Computed values

With DFT (PBEsol), we obtain for zinc-blende SiGe (at 1 GPa) (remark: without LO-TO splitting) a highest-frequency Γ mode without LO–TO splitting of 414 1/cm. Experimentally, Si0.5Ge0.5 (diamond-type random alloy, Fd-3m) has a highest zone-centre phonon of 490 cm⁻¹ (film, 300 K, Raman scattering). With WC, we obtain for β-tin (I4_1/amd) (+2.4% biaxial strain parallel to (001)) (remark: without LO-TO splitting) a highest-frequency Γ mode without LO–TO splitting of 119 1/cm. When Sn (β-Sn, I41/amd) is measured, the highest zone-centre phonon is 126.6 cm⁻¹ (Γ5 mode, zero-pressure value of fit to pressure data, Raman spectroscopy). With DFT (PBEsol), we obtain for zinc-blende BeSe (F-43m) (-1.5% biaxial strain in the (001) plane) an electron effective mass of 0.34 m₀. Calculations on α-nickel(II) sulfide with DFT (r2SCAN) yield a density of electronic states g(E) within roughly 0.2 eV on either side of the Fermi level of 0.663 states/eV per atom and a mean Fermi speed of 3.266 10⁵ m/s. Calculations on TlYS2 (R-3m) with rVV10 yield a mean atomic volume of 26.5 Å³ per atom. With PBE+D3(BJ), we obtain for MgCd2Se3 (I-4m2) a calculated bandgap energy of 1.19 eV. Calculations on magnesium cyanamide (MgCN2) (R-3m) with DFT (PBE) yield a mean atomic volume of 11.2 Å³ per atom. With GLLB-SC, we obtain for rock-salt CaSe (Fm-3m) (+2.4% biaxial strain in the (001) plane) a calculated bandgap energy of 4.12 eV. Experimentally, unstrained CaSe (Fm-3m) has a band gap of 3.85 eV. Calculations on GeSSe (P3m1) (uniaxially strained by -1.5% along [0001]) with r²SCAN+D3(BJ) yield a strain energy per atom of 0.662 meV per atom and a uniaxial normal stress (compression negative) of -0.479 GPa. Calculations on 2H-zinc selenide (at 0.5 GPa) with DFT (PBE) yield a calculated smallest valence-to-conduction band gap at the same k-point of 1.236 eV. When ZnSe (wurtzite, P63mc) at ambient pressure is measured, the band gap is 2.8 eV (0 K, direct). Calculations on Hf2TiCN2 (P3m1) with DFT (r2SCAN) yield a stiffness matrix element C33 of 476.6 GPa, a stiffness matrix element C44 of 192.2 GPa, a directionally averaged bare plasma frequency of 5.901 eV, a Drude ħω_p (ab-plane component) of 6.339 eV, an unscreened plasma frequency along c of 4.908 eV and a product of resistivity and electron mean free path, averaged over directions of 10.23 10⁻¹⁶ Ω m². Calculations on half-Heusler titanium cobalt antimonide (F-43m) (-1.2% biaxial strain parallel to (001)) with PET-OMAD-S (machine-learned potential) yield a strain energy per atom of 4.409 meV per atom and a direction-averaged in-plane stress σip (positive for tension) of -3.620 GPa. Calculations on Al2AsSb (P-4m2) with rSCAN yield a lowest q = 0 optical phonon frequency ν_opt (minus sign if imaginary) of 86.77 1/cm. Calculations on BN (F-43m) with GW (G0W0 from PBE) yield a calculated bandgap energy of 6.07 eV. In experiments on it, the band gap is 6.4 eV (zincblende, 300 K, indirect). Calculations on Zr4CN3 (Pm-3m) with PET-OMat-S (machine-learned potential) yield a mean atomic volume of 12.4 Å³ per atom. With PET-OMAD-S (machine-learned potential), we obtain for calcium carbide-I (uniaxially strained by +1.5% along [110]) a strain energy per atom of 1.093 meV per atom and a uniaxial normal stress (compression negative) of 1.454 GPa.